| compound | space group | case | experiment | functional | remark | result |
|---|---|---|---|---|---|---|
| Ce2SnO6 | P-3m1 | - | - | MACE-MPA-0+D3(BJ) (machine-learned potential) | - | elastic stiffness coefficient c44 108.9 GPa; Voigt-Reuss-Hill Poisson ratio ν_VRH 0.338; longitudinal sound speed in the polycrystalline material 6.152 km s⁻¹; speed of sound (shear waves, polycrystal) 3.046 km s⁻¹; elastic Debye temperature θD 437.0 K |
| NiVAs2 | Pmn21 | +1.6% [100] uniaxial strain | - | CHGNet 0.3.0 (machine-learned potential) | doubtful: it relaxed to a cell whose proportions differ from the given one's by over 8% | volume 15.1 Å³/atom |
| Ba2Mn2Sb2O | P63/mmc | - | - | PBEsol | not the ground state | D(E) averaged from about 0.4 eV below to about 0.4 eV above EF 0.418 states/eV per atom; spin polarisation in the vicinity of the Fermi level -24.00 %; highest spin moment of any atom 3.495 μ_B |
| hessite (silver telluride) | - | +4.5% (001) biaxial strain | - | PET-OMat-S (machine-learned potential) | - | strain energy 17.60 meV/atom; average of the two in-plane principal stresses (tension taken as positive) 2.159 GPa |
| ScInN2 | C2 | - | - | LAK | doubtful: it includes the strain energy of another functional's geometry | energy relative to the ordered C2/m structure 1.388 meV/atom |
| CsCl-type ruthenium monosilicide | Pm-3m | - | - | LAK | - | volume 12.6 Å³/atom |
| Ba2NbRuO6 | Fm-3m | - | - | PBEsol | - | magnetic moment per atom 0.08 μB/atom |
| Sr2HfRuO6 | C2/m | +4.5% biaxial strain in the (001) plane, other dimensions held | - | r2SCAN | - | D(E) averaged from about 0.2 eV below to about 0.2 eV above EF 0.198 states/eV per atom; spin polarisation in the vicinity of the Fermi level -100 %; highest spin moment of any atom 1.495 μ_B; strain energy 55.59 meV/atom; average of the two in-plane principal stresses (tension taken as positive) 14.38 GPa |
| zinc blende boron phosphide | - | - | volume 11.77 Å³/atom (diffraction) | WC | - | volume 11.6 Å³/atom |
| PbMg3Se2Te2 | Cm | - | - | HSE06@PBE | - | calculated Eg (direct) 2.720 eV |
| Hg5SSe2Te2 | Imm2 | - | - | Stillinger-Weber (force field) | - | volume 29.6 Å³/atom |
| Bi2O2Se | I4/mmm | at 4.5 GPa | - | PBE | - | minimum optical phonon frequency ω_min at the Γ point (imaginary modes negative) 64.31 1/cm |
| In2AlN3 | Imm2 | -2.4% [001] uniaxial strain | - | HSE06@PBE | - | calculated Eg (direct) 1.636 eV |
| NbW3S8 | Pmm2 | on the lattice of NbW3Se8 | - | r2SCAN | doubtful | D(E) averaged from about 0.4 eV below to about 0.4 eV above EF 0.209 states/eV per atom |
| Ti4CN3 | C2/m | +0.8% [100] uniaxial strain | - | LAK | - | D(E) averaged from about 0.2 eV below to about 0.2 eV above EF 0.349 states/eV per atom |
| InBiCr2O6 | R3 | - | - | PBE | - | CBM effective mass 2.20 m₀ |